In2GaP2Sb in P3m1 by PET-MAD-S 1.6+D3(BJ) (machine-learned potential) => mean atomic volume 26.2 Å³/atom
matlockite-type BaFCl in P4/nmm, at 4.5 GPa by DFT-r2SCAN => mean atomic volume 21.6 Å³/atom [expt.: BaFCl (P4/nmm) at ambient pressure: volume 23.25 Å³/atom (diffraction)]
In3AlO6 in R3, +3.6% [1-100]/[0001] shear strain by DFT-PBE => strain energy 3.152 meV atom⁻¹, τ 2.325 GPa
Sr3Ni3SbAs2 in I41md by DFT-PBE => heat of formation -0.71 eV atom⁻¹